Simulation summary

| crystal | symmetry | system | theory | remark | result | observed |
|---|---|---|---|---|---|---|
| CaO6PbSn2 | P4/mmm | - | PBE | doubtful | hole effective mass mh* harmonically averaged over directions 1.869 m₀ | - |
| CoPd | R-3m | at 1.5 GPa | LDA | - | magnetic moment 1.1 μB/atom | CoPd (phase not stated) at ambient pressure: saturation moment per atom 1.16 μB |
| AgGa6Ir | P-6m2 | at 4 GPa | PET-MAD-S 1.6 (machine-learned potential) | - | atomic volume 17 Å³/atom | - |
| HfZr2SiO8 | I-4 | - | PBE | - | electron effective mass 2.97 m₀ | - |
| MoS3SeTi | P3m1 | - | PBE | doubtful: it includes the strain energy of another functional's geometry | formation energy -0.9 eV/atom | - |
| F2SZr | P4/mmm | - | AM05 | - | compression modulus 89 GPa | - |
| SeTeW | - | 2D slab | PBE | without LO-TO splitting | highest optical phonon frequency at Γ 272 cm-1 | - |
| AlFPbS2 | P4/mmm | +4.5% shear strain between [001] and [100] | PBE+D3 | doubtful; without LO-TO splitting | highest optical phonon frequency at Γ 402 cm-1 | - |
| HgZnSeTe | R3m | +2% uniaxial strain along [11-20] | PBE | - | unit-cell edge length a 4.395 angstrom; unit-cell edge length c 21.36 angstrom; ρ 6.498 g/cm³; average distance from each atom to its closest neighbor 2.587 angstrom; shortest Te–neighbor distance in the first coordination shell 2.684 angstrom; first-shell Te bond distance (max.) 2.847 angstrom | - |
| Ge5N8Si | Pm | +1.2% biaxial strain in the (001) plane | PBEsol | - | computed bandgap energy 2.2 eV | - |
| Sc4InN5 | I4/mmm | +1.5% biaxial strain in the (001) plane | PBE | doubtful: the gap is so narrow that the bands may be inverted | electron effective mass 0.26 m₀ | - |
| AlIn3N2Sb2 | Cmm2 | at 1 GPa | revTPSS | - | density of states N(E) averaged over approximately EF ± 0.2 eV 0.263 states/eV per atom | - |
| GaAlBi2 | P3m1 | - | PBEsol | - | ρ 6.715 g/cm³; average distance from each atom to its closest neighbor 2.741 angstrom; unit-cell edge length a 4.469 angstrom; unit-cell edge length c 7.357 angstrom; ⟨d⟩ from the Bi site to its 4 NNs 2.744 angstrom | - |
| Fe2Si5 | P4/mmm | - | PBE | - | density of states N(E) averaged over approximately EF ± 0.4 eV 0.389 states/eV per atom | - |
| Hf3WFe8 | P3m1 | - | PBE | - | ρ 11.85 g/cm³; average distance from each atom to its closest neighbor 2.548 angstrom; unit-cell edge length a 4.873 angstrom; unit-cell edge length c 7.946 angstrom; ⟨d⟩ from the W site to its 16 NNs 2.868 angstrom | - |
| Zr3Si3N8 | R3 | - | PBEsol | - | electron effective mass 0.93 m₀ | - |
| Mo2SSe2Te5W2 | Cm | +2.4% biaxial strain in the (100) plane | HSE03 | - | computed Eg^dir 0.960 eV | - |
| rock-salt RbBr | Fm-3m | at 1 GPa | LAK | - | atomic volume 39 Å³/atom | RbBr (Fm-3m) at ambient pressure: volume 40.65 Å³/atom (diffraction) |
| InNiPZn | P3m1 | - | r²SCAN | - | computed bandgap energy 0.0 eV | - |
| CrN8Nb7 | P-3m1 | - | SevenNet-l3i5 (machine-learned potential) | - | polycrystalline shear modulus in the Voigt-Reuss-Hill approximation 128.8 GPa; E_Hill 332.1 GPa; isotropic Poisson ratio (VRH) 0.289; polycrystalline P-wave velocity 7.480 km/s; isotropic aggregate VS 4.072 km/s; Debye temperature from elastic wave velocities 610.2 K | - |
| CoGePdSi | P4mm | - | SevenNet-l3i5 (machine-learned potential) | doubtful: it relaxed to a cell whose proportions differ from the given one's by over 8%; without LO-TO splitting | highest optical phonon frequency at Γ 305 cm-1 | - |
| rock-salt GeSe | Fm-3m | - | PBE | - | compression modulus 57 GPa | GeSe (Pnma): bulk modulus 37.9 GPa |
| Cu2S3Sc2Se | C2 | at 1.5 GPa | GLLB-SC | - | electron effective mass 0.94 m₀ | - |
| Mo5W3 | C2 | - | EAM (force field) | - | min. optical phonon freq. at Γ (imag. as negative) 101.4 cm-1 | - |
| N8PbSi5 | I-4 | - | GFN1-xTB (tight binding) | - | atomic volume 11 Å³/atom | - |
| CuGe2O5Sn | P3m1 | - | rev-vdW-DF2 | - | unit-cell edge length a 3.174 angstrom; unit-cell edge length c 15.22 angstrom; ρ 5.096 g/cm³; average distance from each atom to its closest neighbor 2.021 angstrom; shortest O–neighbor distance in the first coordination shell 1.833 angstrom; first-shell O bond distance (max.) 2.116 angstrom | - |
| Ga-I | - | +0.5% biaxial strain in the (100) plane | PBEsol | doubtful: the k-mesh, or the interpolation on it, may be too coarse | strain energy 0.305 meV per atom; average in-plane stress (tensile positive) 0.396 GPa | - |
| B3FePt6Zn5 | Cmcm | - | PBE | - | magnetic moment 0.2 μB/atom | - |
| B4Rh5 | P63/mmc | +1% uniaxial strain along [11-20] | PBEsol | - | atomic volume 11 Å³/atom | unstrained B4Rh5 (P63/mmc): volume 10.72 Å³/atom (diffraction) |
| L10 FePd | - | spins ferromagnetic | PBE | - | density of states N(E) averaged over approximately EF ± 0.4 eV 0.721 states/eV per atom; electron spin polarization in an energy window around EF -59.09 %; largest local spin magnetic moment μ_spin 2.941 Bohr magnetons | FePd (P4/mmm): ordered moment 3.01 μB (for Fe, extrapolated from room temperature to 0 K, by neutron diffraction) |
| KLaO2 | R-3m | - | PET-OMat-S+D3(BJ) (machine-learned potential) | - | atomic volume 18 Å³/atom | volume 18.49 Å³/atom (diffraction) |
| rutile GeO2 | - | - | LDA | - | electron effective mass 0.24 m₀ | - |